Computed values

- tetragonal HfO₂: HSE06 calculated largest energy gap near the Fermi level 6.328 eV, calculated gap between the highest occupied and lowest unoccupied levels 6.328 eV [lab value: HfO2 (phase not stated): band gap = 5.9 eV]
- rhombohedral Bi₂Se₃ (space group R3̄m), chlorine on the selenium site (ClSe) (3-fold site), 16.7% Cl-doped, under -1% (0001) epitaxial strain: r²SCAN+D3(BJ) calculated largest energy gap near the Fermi level 0.357 eV, calculated gap between the highest occupied and lowest unoccupied levels 0.000 eV [lab value: undoped Bi2Se3 (tetradymite, R-3m): band gap = 0.27 eV (298 K)]
- half-Heusler NiLuSb, neutral vacancy on the nickel sublattice (VNi), supercell size: 24 atoms: PBEsol calculated gap between the highest occupied and lowest unoccupied levels 0.000 eV
- ordered Sn₀.₁₂₅Si₀.₈₇₅C (space group P3m1), indium on the silicon site (InSi) (site 5 of 7), 14.3% In substitution: WC (remark: doubtful) total magnetization of the cell 0.138 μB, highest spin magnetic moment among all atomic sites 0.044 μB
- ordered YCI₀.₅Br₀.₅, selenium on the bromine site (SeBr) in a sheet, 1 of 4 replaced: LDA D(E) averaged from about 0.4 eV below to about 0.4 eV above EF 0.243 states/eV per atom
- Hf5CN4 (space group I4/m), (001) surface, 4.6 Å film: PBE surface energy 1.63 J/m2
- ordered Ga₀.₅Al₀.₅N (100) surface (space group Pmn2₁), film thickness 6.3 Å: LDA (remark: doubtful: it includes the strain energy of another functional's geometry) surface energy 2.19 J/m2
- ordered Hf₀.₅Ti₀.₅MoO₄ (space group Pmmm): PBEsol D(E) averaged from about 0.4 eV below to about 0.4 eV above EF 0.444 states/eV per atom, spin polarization P close to the Fermi level 75.23 %, highest spin magnetic moment among all atomic sites 1.524 μB
- ordered CdS₀.₂₅Se₀.₅Te₀.₂₅ (space group Pm), neutral tellurium-on-selenium antisite defect (TeSe) (site 2 of 2), -1% biaxial epitaxial strain on (001) (ordered-phase indexing), 32-atom simulation cell: PBEsol calculated largest energy gap near the Fermi level 0.209 eV, calculated gap between the highest occupied and lowest unoccupied levels 0.209 eV
- ordered W₀.₅Mo₀.₅S₀.₂₅Se₁.₇₅ (space group P3m1), neutral sulfur-on-tungsten antisite defect (SW) (site 2 of 2), supercell size: 36 atoms: PBE+D3(BJ) average outward displacement of the defect's nearest neighbors 0.065 Å, maximum host-atom displacement 0.117 Å
- ZrO₂ (space group Pca2₁), neutral vacancy on the oxygen sublattice (VO) (4-fold site), supercell size: 24 atoms: HSE06@PBE calculated largest energy gap near the Fermi level 3.305 eV, calculated gap between the highest occupied and lowest unoccupied levels 1.961 eV [lab value: undoped ZrO2 (phase not stated): band gap = 5.8 eV]
- Sb₂S₃ (space group R3̄m): PBE+D3(BJ) enthalpy of formation -0.34 eV/atom [lab value: Sb2S3 (amorphous): formation enthalpy = -151 kJ/mol (298 K, orange form)]
- β-MoGe₂ (110) surface (space group I4/mmm), film thickness 4.7 Å: PET-OMAD-S (machine-learned potential) surface energy 1.64 J/m2
- Cd₄KP₃ (space group R3̄m), silver on the cadmium site (AgCd) (3-fold site), 25% Ag-doped, under -3% (0001) epitaxial strain: PBE+D3(BJ) (remark: doubtful) total magnetization of the cell 0.284 μB, highest spin magnetic moment among all atomic sites 0.154 μB
- ordered Si₀.₅Ge₀.₅C (space group P4̄m2): PBEsol enthalpy of formation 0.08 eV/atom
- InTe (space group R3m), nanosheet, 3 layers thick: HSE06@PBE calculated direct band gap 1.226 eV [lab value: InTe (P63/mmc): band gap = 1.8 eV (film, 2 layers, scanning tunnelling spectroscopy)]